{"formula": "C", "sg": "Fd-3m", "case": "(111) surface, 10.3 Å film, hydrogen-capped", "xc": "DFT (PBE)", "calculated smallest direct gap [eV]": 2.781, "experiment": "bulk C (Fd-3m): smallest direct gap = 7.3 eV (ultraviolet reflectance with Kramers-Kronig analysis)"}
{"formula": "CSi₂(100) surface", "sg": "Imm2", "case": "6.4 Å slab", "xc": "DFT (PBE)", "calculated smallest direct gap [eV]": 0.531}
{"formula": "SiO₂(110) surface", "sg": "I4̄", "case": "6.3 Å slab", "xc": "HSE06@PBE", "calculated smallest direct gap [eV]": 5.347, "experiment": "bulk SiO2 (P42/mnm): optical gap = 8.75 eV (single crystal, 290 K, optical absorption threshold)"}
{"formula": "LiNbO3", "case": "(10-11) film, about 9 Å thick, with Se for the outermost O", "xc": "HSE06@PBE", "calculated smallest direct gap [eV]": 3.457}